First-principles data

GaZr6N4 in Cmcm; r2SCAN; elastic shear modulus 106 GPa; Young modulus 269 GPa; Poisson's ratio ν 0.27; D_calc 7.10 g/cm³; bulk modulus (K) 194 GPa; universal anisotropy 0.22
B2 nickel beryllide; r2SCAN; elastic shear modulus 70.8 GPa; Young modulus 190 GPa; Poisson's ratio ν 0.34; D_calc 6.48 g/cm³; bulk modulus (K) 199 GPa; universal anisotropy 7.3; vs experimental value: Young's modulus 186 GPa, density 6.252 g/cm³ (X-ray density)